1. Cu2ZnSi2 (C2/m): HSE06 E_f 0.12 eV per atom
2. InPbGaF6 (P312), on the lattice of InCdGaF6: HSE06+BSE median optical transition energy 5.384 eV
3. LaCuOS (P4/nmm), on the lattice of LaCuOSe: LDA average electron effective mass 0.30 m₀
4. Sr3Ga3Ge2TaO14 (P321, no. 150): r2SCAN+D3(BJ) ε_s 14.1
5. InSbF6 (C2/m, no. 12), -3% uniaxial strain along [100]: PBEsol computed band gap 2.78 eV
6. Cs5AgAs2 (R-3m, no. 166): PBEsol+D3(BJ) E_f -0.40 eV per atom
7. defect chalcopyrite CdAl2Se4 (I-4, no. 82): HSE06@PBE computed band gap 2.97 eV [lab value: band gap = 3.08 eV (13 K, optical energy gap)]
8. Hf3S5Te (P31m): rev-vdW-DF2 average electron effective mass 0.53 m₀
9. Pd4Zn3Ag2 (Immm, no. 71): PBEsol density of electronic states g(E) within roughly 0.2 eV on either side of the Fermi level 0.286 states/eV per atom
10. Ho2CN2O2 (P-3m1, no. 164), at 20 GPa: TASK largest atomic spin magnetic moment 3.867 μ_B
11. FePt2Ni (P4/mmm): HSE06 density of electronic states g(E) within roughly 0.2 eV on either side of the Fermi level 0.260 states/eV per atom, spin polarization near the Fermi level -38.54 %, largest atomic spin magnetic moment 3.736 μ_B
12. ordered AlP0.5As0.5 (Pmn21, no. 31), +2.4% uniaxial strain along [010], other dimensions held: mBJ hole effective mass (harmonic mean over directions) 0.446 m₀
13. ordered Hf2.5Ti0.5Rh2 (P4/mmm, no. 123): r2SCAN volume 17.5 Å³/atom
14. Co5Al (P4/mmm, no. 123): PBEsol volume 10.9 Å³/atom
15. TlSr2BiO5 (Immm): LMBJ computed band gap 2.61 eV
16. ZnGeP2 (Aem2, no. 39): HSE06 computed band gap 0.87 eV [lab value: ZnGeP2 (chalcopyrite, I-42d): band gap = 2.2 eV (298 K)]